Computed values

Ge2Sn (space group Imm2); r2SCAN; volume: 26.7 Å³ per atom
zinc-blende Si0.5Ge0.5 (space group F-43m); GFN1-xTB (tight binding) (remark: without LO-TO splitting); ω_max(Γ): 332 cm⁻¹; vs experimental value: Si0.5Ge0.5 (diamond-type random alloy, Fd-3m): highest zone-centre phonon 490 cm⁻¹ (film, 300 K, Raman scattering)
ordered Sc0.5Al0.5N (space group P4/mmm), +0.8% isotropic strain within the (110) plane; WC; m_e*: 0.21 m_0
SrCuF3 (space group P2/m); PET-MAD-S 1.6 (machine-learned potential) (remark: doubtful: it relaxed to a cell whose proportions differ from the given one's by over 8%); wavenumber of the lowest-lying optical phonon at the Brillouin zone centre (negative if imaginary): -43.58 cm⁻¹
HfReS2Te2 (space group P3m1); rev-vdW-DF2; volume: 23.7 Å³ per atom
V4NbN5 (space group R-3m); GFN1-xTB (tight binding); second-order elastic constant C44: 72.87 GPa; Poisson's ratio (Hill): 0.359; polycrystalline longitudinal sound velocity: 5.909 km/s; isotropic aggregate V_S: 2.774 km/s; elastic Debye temperature θ_D: 465.3 K
alpha-mercurous molybdate (space group C2/c), +2.4% [001] uniaxial strain; rev-vdW-DF2; m_e*: 0.54 m_0
Li2LaIn (space group Fm-3m); MACE-MPA-0 (machine-learned potential); K_0: 52 GPa
ScAlO3 (space group R3m); PBE+D3(BJ); volume: 11.2 Å³ per atom; vs experimental value: ScAlO3 (Pnma): volume 9.30 Å³/atom (293 K, diffraction)
CsLaTe2 (space group R-3m); PBEsol; mass per unit volume: 5.243 g/cm^3; ⟨d_NN⟩: 3.358 Å; a-axis lattice constant: 4.689 Å; lattice parameter c: 26.30 Å; average Cs-site bond length (6 nearest neighbors): 3.787 Å
Ti3TaNb4Ru8 (space group P4mm), under biaxial strain of +1% in the (100) plane, other dimensions fixed; r2SCAN (remark: doubtful); strain energy E_s: 4.567 meV/atom
beta-cuprous chloride, -1.6% [1-100] uniaxial strain; revPBE (remark: without LO-TO splitting); ω_max(Γ): 223 cm⁻¹; vs experimental value: unstrained CuCl (F-43m): highest zone-centre phonon 173 cm⁻¹ (single crystal, 80 K, Raman)
MgAg (space group Pm-3m); PET-OMAD-S (machine-learned potential) (remark: without LO-TO splitting); ω_max(Γ): 210 cm⁻¹
KCuH3 (space group I4/mcm), -2.4% [110] uniaxial strain; r2SCAN (remark: doubtful: the cells may differ in a second way, such as a distortion that only some of them made, so their differences needn't come from the stated change; without LO-TO splitting); ω_max(Γ): 1652 cm⁻¹
ScAsSe2Te, freestanding sheet, lattice parameters set to ScSbSe2Te values; HSE06 (remark: doubtful: the step to a band edge, which was taken from another method's bands, may not hold here); calculated band gap: 1.57 eV
aluminum thiophosphate (space group I222), under biaxial strain of +2.4% in the (001) plane, other dimensions fixed; rev-vdW-DF2; wavenumber of the lowest-lying optical phonon at the Brillouin zone centre (negative if imaginary): 68.69 cm⁻¹
ZrNbGe4 (space group F222), on the lattice of TiNbGe4; PBEsol; N(E) within ~0.2 eV of E_F: 0.282 states/eV per atom
Ag2CuIn (space group I-4m2); PBEsol; ΔH_f: 0.00 eV atom⁻¹
ScAgBr4 (space group P2/m), -0.8% [001] uniaxial strain; vdW-DF-C09; calculated band gap: 1.29 eV
ZnSnN2 (space group R3m), +0.75% biaxial strain in the (11-20) plane; SevenNet-0 (machine-learned potential); volume: 14.2 Å³ per atom
Ag3Cu2NiSn2 (space group Pm), +3% biaxial strain in the (001) plane; PBEsol; a-axis lattice constant: 5.091 Å; unit-cell parameter b: 4.607 Å; lattice parameter c: 5.558 Å; mass per unit volume: 9.515 g/cm^3; ⟨d_NN⟩: 2.693 Å; shortest bond length from Ni to its first coordination sphere: 2.606 Å
BaHfO2S (space group P4mm); revPBE (remark: doubtful); reciprocal of the direction-averaged inverse hole effective mass: 1.034 m_0
In4Al2N3Sb3 (space group P3m1); PBEsol; ΔH_f: 0.15 eV atom⁻¹
ordered CoNiSi0.5Ge1.5 (space group Pm), lattice parameters set to Pd2Ni2SiGe3 values; AM05; N(E) within ~0.2 eV of E_F: 0.526 states/eV per atom